Computed values

Formula & Symmetry & Case & measured & Method & Remark & Ionization energy [eV] \\
\hline
Ba$_2$TeH$_2$ (1 0 0) & I4/mmm, no. 139 & 13.0 Å film & - & r²SCAN & - & 2.43 \\
potassium indium sulfide KInS & Cmcm, no. 63 & (0 0 1)-oriented surface, 15.0 Å film & - & HSE06 & - & 3.78 \\
Ga$_2$AlB$_2$As$_5$ (11$\bar{2}$0) & R3m, no. 160 & 7.5 Å film & - & HSEsol & - & 5.56 \\
ordered Si$_{0.5}$Ge$_{0.5}$ (0 0 1) & P4$_1$22, no. 91 & 4.2 Å film, hydrogen-capped & - & HISS & - & 6.30 \\
Zn3Se2Te & I-4m2 & (100) surface, 4.1 Å film & - & LDA & - & 5.55 \\
BiSbSTe$_2$ & - & ultrathin sheet & - & LDA & - & 5.48 \\
Sc2InAlN4 & P4mm & (110) surface, 11.1 Å film & - & rev-vdW-DF2 & - & 4.21 \\
zirconium tin sulfide ZrSn$_4$S$_{10}$ & - & ultrathin sheet & - & optB88-vdW & - & 6.79 \\
ordered Ga$_{0.75}$Al$_{0.25}$P$_{0.25}$Sb$_{0.75}$ (11$\bar{2}$0) & P3m1, no. 156 & 4.2 Å film & - & HSE06 & - & 5.68 \\
zircon-type cerium(IV) silicate (1 0 0) & - & 10.5 Å film & - & r²SCAN & - & 7.35 \\
Ba$_2$CdB$_2$O$_6$ & - & film with its surfaces parallel to the (100) planes, about 8 Å thick, with Sr for the outermost Ba & - & PBEsol+SOC & - & 4.79 \\
Cd5SSe4 & I-4m2 & (100) surface, 4.3 Å film & - & HISS & - & 6.59 \\
monoclinic hafnium oxide (1 0 0) & - & 10.0 Å film & - & LDA & - & 7.59 \\
ordered Cd$_{0.75}$Zn$_{0.25}$S$_{0.75}$Te$_{0.25}$ (0 1 0) & Cm, no. 8 & 6.2 Å film & - & LDA & - & 6.05 \\
KCdSbCl$_6$ (11$\bar{2}$0) & P312, no. 149 & 3.4 Å film & - & r²SCAN & - & 6.93 \\
tungstenite (tungsten disulfide) & P6$_3$/mmc, no. 194 & ultrathin sheet, 1 layer & WS2 (R3m): ionisation energy 5.74 eV (film, 1 layer) & HSE06@PBE & - & 5.89 \\
KP (potassium monophosphide) & P2$_1$2$_1$2$_1$, no. 19 & (1 0 0)-oriented surface, 15.0 Å film & - & PBEsol & - & 2.53 \\
CdGaNO & Pca21 & (110) surface, 8.9 Å film & - & PBEsol & - & 5.55 \\
AgGaS$_2$ (silver gallium sulfide) & Pna2$_1$, no. 33 & (0 1 0)-oriented surface, 11.9 Å film & - & LDA & - & 6.02 \\
In$_5$GaAs$_2$Sb$_4$ (1 0 0) & C2, no. 5 & 6.7 Å film & - & PBEsol & - & 4.78 \\
Pb2CdSnTe4 & R3m & (11-20) surface, 11.2 Å film & - & r²SCAN & - & 4.85 \\
γ′-gallium selenide & - & ultrathin sheet, 1 layer & GaSe (phase not stated): ionisation energy 5.4 eV & r²SCAN+rVV10 & - & 6.04 \\
monoclinic Cu$_2$SiS$_3$ (0 1 0) & - & 16.6 Å film & - & LDA & - & 5.50 \\
InS (indium monosulfide) & R$\bar{3}$m, no. 166 & ultrathin sheet, 4 layers & - & rVV10 & - & 6.01 \\
MgCd$_2$STe$_2$ (0 1 0) & Imm2, no. 44 & 6.6 Å film & - & HSE06 & - & 6.07 \\
ordered In$_{0.5}$Ga$_{0.5}$S$_{0.5}$Te$_{0.5}$ & P$\bar{3}$m1, no. 164 & ultrathin sheet, 3 layers & - & r²SCAN+rVV10 & doubtful & 5.21 \\
ScAsTe (1 0 0) & P4/nmm, no. 129 & 3.9 Å film & - & r²SCAN & - & 5.22 \\
strontium nitride SrN$_6$ & Fddd, no. 70 & (0 1 0)-oriented surface, 8.6 Å film & - & LDA & - & 5.89 \\
Ti$_2$N$_2$S (0 1 0) & Cmc2$_1$, no. 36 & 8.9 Å film & - & optPBE-vdW & - & 5.98 \\
Ga$_3$AlBAs$_5$ (0 1 0) & Cm, no. 8 & 5.8 Å film & - & r²SCAN+D3(BJ) & - & 5.29 \\
full-Heusler Ba$_2$AuSb (1 1 0) & - & 8.6 Å film & - & r²SCAN & - & 3.20 \\
Ga3TeSeS & - & sheet & - & LDA & doubtful & 5.46 \\